Computed values

| formula | space group | case | method | remark | result | experiment |
|---|---|---|---|---|---|---|
| rhombohedral GaAl₃PSb₃(112̄0) surface | R3m | 6.4 Å thick | hybrid DFT (HSE06) | - | calculated minimum direct energy gap 0.738 eV | - |
| orthorhombic Al₂AsSb(010) surface | Pmc2₁ | 7.2 Å thick | HISS | - | calculated minimum direct energy gap 1.553 eV | - |
| Ga3AlAs3Sb | R3m | (11-20) surface, 6.1 Å film | HSEsol | - | calculated minimum direct energy gap 0.859 eV | - |
| rhombohedral Li₄BaBi₂(101̄0) surface | R3̄m | 7.0 Å thick | r²SCAN+D3(BJ) | doubtful: the gap is so narrow that the bands may be crossed or inverted | calculated minimum direct energy gap 0.048 eV | - |
| orthorhombic Sr₂SnO₄ | Cmce | - | r²SCAN+D3(BJ) | - | calculated minimum direct energy gap 3.845 eV | optical gap 4.6 eV (roughly, at an unstated temperature, by optical absorption) |
| Cs2PoI6 | Fm-3m | (111) surface, 20.3 Å film | DFT (LDA) | - | calculated minimum direct energy gap 1.637 eV | - |
| tetragonal AuInTe₂(001) surface | I4̄2m | 13.8 Å thick | HSEsol | - | calculated minimum direct energy gap 2.107 eV | - |
| monoclinic SnPtO₄ | C2/m | free-standing 2D crystal, 1-layer-thick film | sX-LDA | - | calculated minimum direct energy gap 3.931 eV | - |
| orthorhombic InGa₃AlP₅ | Imm2 | - | hybrid DFT (HSE06) | - | calculated minimum direct energy gap 2.112 eV; hole conductivity effective mass (directional harmonic mean) 0.276 m_e | - |
| trigonal BaSrZn₂SiSn(112̄0) surface | P3m1 | 8.9 Å thick | hybrid DFT (HSE06) | - | calculated minimum direct energy gap 0.656 eV | - |
| tetragonal Pb₃Sn₂SeTe₄(100) surface | I4/mmm | 8.9 Å thick | hybrid DFT (HSE06) | - | calculated minimum direct energy gap 0.920 eV | - |
| tetragonal Ba₂Sr₂P₂O | I4/mmm | - | sX-LDA | - | calculated minimum direct energy gap 0.867 eV; hole conductivity effective mass (directional harmonic mean) 0.317 m_e | - |
| tetragonal PbZnO₂ | P4mm | free-standing 2D crystal, 1-layer-thick film | HSE06@PBE | - | calculated minimum direct energy gap 2.686 eV | - |
| monoclinic Pb₅SSe₃Te(010) surface | Cm | 8.7 Å thick | hybrid DFT (HSE06) | - | calculated minimum direct energy gap 1.812 eV | - |
| rhombohedral SiP | R3̄m | free-standing 2D crystal, 3 monolayers | HISS | - | calculated minimum direct energy gap 3.045 eV | bulk SiP (Cmc21): band gap 1.71 eV |
| orthorhombic GaSF | Pnnm | free-standing 2D crystal, 2 monolayers | PBEsol+D3 | - | calculated minimum direct energy gap 3.628 eV | - |
| trigonal SrMg₂F₆(112̄0) surface | P3̄1m | 10.5 Å thick | hybrid DFT (HSE06) | - | calculated minimum direct energy gap 8.189 eV | - |
| hexagonal Ga₂TeS | P6₃mc | free-standing 2D crystal, 2 monolayers | HSE06+D3(BJ) | - | calculated minimum direct energy gap 1.257 eV | - |
| rhombohedral Na₄HgP₂ | R3̄m | - | optB88-vdW | - | calculated minimum direct energy gap 1.070 eV | - |
| monoclinic NaO₂Br(010) surface | P2₁/c | 17.0 Å thick | DFT (r2SCAN) | - | calculated minimum direct energy gap 2.396 eV | - |
| orthorhombic RbIO₂F₂(100) surface | Pca2₁ | 12.7 Å thick | hybrid DFT (HSE06) | - | calculated minimum direct energy gap 5.728 eV | - |
| triclinic MoNCl₃ | P1̄ | - | DFT (r2SCAN) | - | calculated minimum direct energy gap 1.893 eV | - |
| tetragonal LiAlSe₂(110) surface | I4̄2d | 8.3 Å thick | hybrid DFT (HSE06) | - | calculated minimum direct energy gap 3.857 eV | bulk LiAlSe2 (Pna21): band gap 3.6 eV (powder, optical band gap) |
| monoclinic Ag₅F₃Br₂(100) surface | C2/m | 20.6 Å thick | hybrid DFT (HSE06) | - | calculated minimum direct energy gap 1.241 eV | - |
| GeBi2S4 | R-3m | - | hybrid DFT (HSE06) | - | calculated minimum direct energy gap 1.218 eV | - |
| cubic CsBH₄(001) surface | F4̄3m | 3.6 Å thick | DFT (LDA) | - | calculated minimum direct energy gap 5.123 eV | - |
| tetragonal Ag₂HgBr₄(101) surface | I4̄2m | 5.4 Å thick | hybrid DFT (HSE06) | - | calculated minimum direct energy gap 3.173 eV | - |
| tetragonal Cs₂UO₄ | I4/mmm | - | hybrid DFT (HSE06) | - | calculated minimum direct energy gap 3.897 eV | - |
| Pb4SnSe2Te3 | C2/m | (010) surface, 4.4 Å film | HISS | - | calculated minimum direct energy gap 1.906 eV | - |
| tetragonal Tl₄InBr₅(110) surface | I4/m | 14.6 Å thick | hybrid DFT (HSE06) | - | calculated minimum direct energy gap 2.855 eV | - |
| trigonal InAl₂NAs₂(112̄0) surface | P3m1 | 9.6 Å thick | TASK | - | calculated minimum direct energy gap 1.483 eV | - |
| tetragonal La₂AsSb(110) surface | P4/mmm | 9.4 Å thick | r²SCAN+D3(BJ)-ATM | doubtful: the gap is so narrow that the bands may be crossed or inverted | calculated minimum direct energy gap 0.032 eV | - |